Simulation summary

AlScO3 (No. 8) by DFT-PBEsol -> atomic volume 11 Å^3/atom; vs measured: AlScO3 (Pnma): volume 9.30 Å³/atom (293 K, diffraction)
GaAlPSb (Pm) by DFT-PBE -> atomic volume 25 Å^3/atom
LaAgOSe (I41md), at 2 GPa by PET-MAD-S 1.6+D3(BJ) (machine-learned potential) -> atomic volume 19 Å^3/atom
NiPt3Ge2Si2 (No. 6), biaxially strained by -0.8% in the (010) plane by DFT-PBE -> atomic volume 15 Å^3/atom
VMoTa2C4 (No. 166), biaxially strained by +1.5% in the (0001) plane by PET-OMAD-S (machine-learned potential) -> atomic volume 10 Å^3/atom
CuCs2AsF6 (No. 123) by SevenNet-0 (machine-learned potential) -> atomic volume 19 Å^3/atom
ordered Ge0.25Si0.75O2 (No. 5), biaxially strained by -2.4% in the (001) plane by DFT-PBEsol -> atomic volume 14 Å^3/atom
RuBi2PbO6 (No. 25) by DFT-PBEsol -> atomic volume 16 Å^3/atom
Ta6O13 (C2/m) by SevenNet-0 (machine-learned potential) -> atomic volume 14 Å^3/atom
ScAgTe2 (No. 115), P = 1 GPa by DFT-PBE -> atomic volume 34 Å^3/atom
Cu2Ba2PSb (No. 187), biaxially strained by +2% in the (0001) plane by DFT-PBEsol -> atomic volume 26 Å^3/atom
Ga3As2Sb (No. 44), biaxially strained by +1.5% in the (001) plane by DFT-PBEsol -> atomic volume 25 Å^3/atom
Hg2SrSi2 (No. 139) by PET-OMat-S (machine-learned potential) -> atomic volume 24 Å^3/atom
FeSe (No. 194), uniaxial strain ε = +0.75% along [1-100] by CHGNet 0.3.0 (machine-learned potential) -> atomic volume 16 Å^3/atom; vs measured: unstrained FeSe (P63/mmc): volume 17.02 Å³/atom (diffraction)
MgZnSc4O8 (F-43m) by rigid-ion Morse (force field) -> atomic volume 12 Å^3/atom
L12 Al3Ti by DFT-PBEsol -> atomic volume 15 Å^3/atom